When PbGeSe2 [P4/nmm] is calculated with GAM, the formation energy is -0.3 eV per atom.
When Pb2ZnS3 [Immm] (on the lattice of Pb2CdS3) is calculated with r2SCAN meta-GGA, the theoretical smallest direct gap is 1.437 eV.
We ran HISS on Cu2CoCrO4 [C2/m] (+1.2% biaxial strain in the (001) plane) and found that its largest spin moment on one atom is 2.606 μB, its energy relative to the unstrained cell is 3.024 meV/atom and its mean in-plane stress, positive in tension is 3.917 GPa.
We ran DFT-LDA on ordered Al2Sn0.5Si0.5Se [I-4] and found that its theoretical band gap is 0.8 eV.
We ran OFR2 on ScAuO2 [R-3m] and found that its theoretical smallest direct gap is 2.040 eV.
When Ba3Lu2Se6 [I4/mmm] is calculated with DFT (PBEsol), the bulk modulus is 44 GPa.
We ran DFT-LDA on double perovskite cesium sodium indium chloride and found that its volume is 27 Å³ per atom.
We ran PET-OMAD-S (machine-learned potential) on Cd8Se5Te3 [P3m1] and found that its formation energy is -0.5 eV per atom.
When Ru3PtCu2Al6 [I4mm] is calculated with optB86b-vdW, the density of states within about 0.4 eV of the Fermi level is 0.316 states/eV per atom.
We ran r2SCAN meta-GGA on RhCu2Ga [P4/mmm] and found that its volume is 13 Å³ per atom.
We ran WC on LiLaS2 [P-3m1] and found that its mean electron effective mass is 0.69 electron masses.
When ZrNb3Al2C2 [P3m1] is calculated with r2SCAN meta-GGA, the formation energy is -0.7 eV per atom.
We ran PBEsol+D3(BJ) on Te2Se [R3m] (+1.2% biaxial strain in the (0001) plane) and found that its theoretical smallest direct gap is 0.660 eV.
When BaZnInGa2 [Imm2] is calculated with vdW-DF-cx, the formation energy is -0.4 eV per atom.
We ran evGW@r²SCAN on half-Heusler ZrPdSn (+2% biaxial strain in the (111) plane, other dimensions held) and found that its theoretical smallest direct gap is 1.641 eV.
When Ga4Al3PAs6 [R3m] (+1.5% uniaxial strain along [0001]) is calculated with SevenNet-0 (machine-learned potential) (remark: without LO-TO splitting), the highest zone-center phonon frequency is 354 cm⁻¹.
We ran r2SCAN meta-GGA on WFe4 [Fmmm] and found that its lattice constant a is 4.128 Å, its lattice constant b is 4.129 Å, its lattice constant c is 14.51 Å, its density is 10.94 g/cm³, its mean distance to the nearest neighbour is 2.500 Å and its mean distance from W to its 14 nearest neighbours is 2.723 Å.
We ran DFT (PBEsol) on BaSnSSe [Pmm2] and found that its theoretical band gap is 0.4 eV.
We ran DFT (PBEsol) on CdAs2PbO6 [R3] (on the lattice of CdSb2PbO6) (remark: without LO-TO splitting) and found that its highest zone-center phonon frequency is 707 cm⁻¹.
When Au2Ag8InSn [Cm] is calculated with r2SCAN meta-GGA, the bulk modulus is 98 GPa.
When NaAgSe [F-43m] is calculated with HSE06 hybrid DFT, the theoretical smallest direct gap is 1.091 eV and the hole mass (harmonic mean over directions) is 0.302 m_e.
We ran HSEsol on LiBaSrCuO4 [Pmmm] and found that its theoretical band gap is 2.0 eV.
When ordered Hg0.25Zn0.75S0.75Te0.25 [P3m1] is calculated with r²SCAN+rVV10, the volume is 23 Å³ per atom.
We ran r²SCAN+SOC on Pb2HgSSe2 [P3m1] and found that its mean electron effective mass is 0.15 electron masses.
We ran HSE06 hybrid DFT on La6TeS12 [R-3] and found that its theoretical smallest direct gap is 0.405 eV.
We ran r²SCAN+rVV10 on Fr2NbOF5 [I4mm] and found that its volume is 22 Å³ per atom.
We ran HISS on ZnRhF6 [R-3] (+0.8% biaxial strain in the (0001) plane) and found that its net magnetic moment is 0.1 μB per atom.
We ran r2SCAN meta-GGA on Mn2PtB2 [Cmmm] and found that its theoretical band gap is 0.0 eV.
When Ta4CP2N [P-3m1] (on the lattice of V4CP2N) is calculated with HSE06 hybrid DFT, the density of states within about 0.2 eV of the Fermi level is 0.315 states/eV per atom.
When Ti2SiO6 [C2] is calculated with HSE06 hybrid DFT (remark: doubtful: it includes the strain energy of another functional's geometry), the energy of mixing from SiO2 and TiO2 in the P3221 structure is 9.727 meV/atom.
We ran DFT (PBEsol) on ZrPt5As [P4/mmm] (remark: without LO-TO splitting) and found that its highest zone-center phonon frequency is 238 cm⁻¹.
When cubic potassium tantalate (+1% uniaxial strain along [111]) is calculated with PET-OMAD-S (machine-learned potential), the volume is 13 Å³ per atom. Measurements on unstrained KTaO3 (Pm-3m) find a volume of 12.69 Å³/atom (298 K, diffraction).